When the gadolinium zirconium nitride GdZr$_4$N$_5$ [P4/nmm, tetragonal] is calculated with r2SCAN, the volume is 12.7 Å³ per atom.
When Rb$_3$I$_2$Cl$_3$ [Cmcm, orthorhombic] is calculated with PBE, the volume is 53.0 Å³ per atom.
We ran r2SCAN+rVV10 on Au2ThCl6 [Ibam] and found that its volume is 27.9 Å³ per atom.
When the chromium vanadium oxide CrVO$_4$ [C2, monoclinic] is calculated with r2SCAN+U, the volume is 11.1 Å³ per atom. When CrVO4 (Cmcm) is measured, the volume is 11.38 Å³/atom (diffraction).
We ran PBE0 on Si$_3$O$_4$BrCl$_3$ [C2, monoclinic] and found that its volume is 29.2 Å³ per atom.
We ran PBE on intermetallic Ti$_7$Mo$_2$Al$_5$ [R-3m, rhombohedral] and found that its volume is 16.1 Å³ per atom.
When the barium lutetium oxide BaLu$_2$O$_4$ [Cmcm, orthorhombic] is calculated with HSE06, the volume is 15.1 Å³ per atom.
We ran r2SCAN on intermetallic Co$_2$WGa [Fm-3m, cubic] and found that its volume is 12.6 Å³ per atom.
We ran r2SCAN+U on Pb2FeReO6 [Imma] and found that its volume is 13.9 Å³ per atom.
When the strontium germanide Sr$_2$Ge [Fm-3m, cubic] is calculated with r2SCAN+rVV10, the volume is 36.8 Å³ per atom. Experimentally, Sr2Ge (Pnma) has a volume of 33.67 Å³/atom (diffraction).
We ran r2SCAN on the copper sulfide Cu$_2$S [Pn-3m, cubic] and found that its volume is 19.7 Å³ per atom. Experimentally, Cu2S (P43212) has a volume of 15.02 Å³/atom (diffraction).
We ran PBE on V3P3N8 [R-3m] (no spin) and found that its volume is 8.8 Å³ per atom.
We ran r2SCAN on the cobalt platinum oxide CoPtO$_4$ [P2/m, monoclinic] and found that its volume is 9.6 Å³ per atom.
When Np3Ir3Ga8 [Imm2] is calculated with r2SCAN, the volume is 18.0 Å³ per atom.
We ran r2SCAN on intermetallic HfNi$_3$Au$_2$ [Cmc2$_1$, orthorhombic] and found that its volume is 14.2 Å³ per atom.
We ran r2SCAN on BeSi$_2$N$_2$Br$_4$ [P2$_1$, monoclinic] and found that its volume is 21.6 Å³ per atom.
We ran r2SCAN+rVV10 on Ce$_4$C$_2$Cl$_5$ [Immm, orthorhombic] and found that its volume is 23.5 Å³ per atom.
When intermetallic Ti$_6$MoIr [I4/mmm, tetragonal] is calculated with r2SCAN, the volume is 16.0 Å³ per atom.
When Cs₂AgInCl₆ double perovskite is calculated with r2SCAN+rVV10, the volume is 28.3 Å³ per atom. Experiment gives it a volume of 28.68 Å³/atom (213 K, diffraction).
When Ba$_2$VSeS$_4$ [P-1, triclinic] is calculated with r2SCAN+rVV10, the volume is 27.1 Å³ per atom.
We ran r2SCAN on AgInTe2 [P-3m1] and found that its volume is 27.7 Å³ per atom. As measured, AgInTe2 (I-42d) has a volume of 33.02 Å³/atom (diffraction).
We ran r2SCAN+U+rVV10 on VO(OH) [Pc, monoclinic] and found that its volume is 8.2 Å³ per atom.
When AgPd(SeO$_4$)$_2$ [P-1, triclinic] is calculated with r2SCAN, the volume is 13.7 Å³ per atom.
When the rubidium gold bromide RbAu$_2$Br$_7$ [C2, monoclinic] is calculated with r2SCAN+rVV10, the volume is 32.7 Å³ per atom.
We ran r2SCAN+D4 on SiH$_3$F [P2$_1$/c, monoclinic] and found that its volume is 12.4 Å³ per atom.
When the lithium magnesium germanide Li$_8$MgGe [R-3m, rhombohedral] is calculated with PBE, the volume is 17.9 Å³ per atom.
When the thorium iridium silicide Th$_3$Ir$_4$Si$_4$ [Immm, orthorhombic] is calculated with r2SCAN, the volume is 19.1 Å³ per atom.
We ran r2SCAN on PaCoAsH2 [P-6m2] and found that its volume is 11.8 Å³ per atom.
When the lithium copper oxide LiCuO$_2$ [C2/m, monoclinic] (non-spin-polarized) is calculated with r2SCAN, the volume is 9.3 Å³ per atom.
When Ra$_3$As$_2$S$_8$ [R-3c, rhombohedral] is calculated with r2SCAN+rVV10, the volume is 32.2 Å³ per atom.
When RaBa$_2$(O$_2$)$_3$ [I4/mmm, tetragonal] is calculated with r2SCAN, the volume is 17.1 Å³ per atom.
When the lutetium zirconium chloride LuZrCl$_7$ [C2/m, monoclinic] is calculated with PBE, the volume is 34.9 Å³ per atom.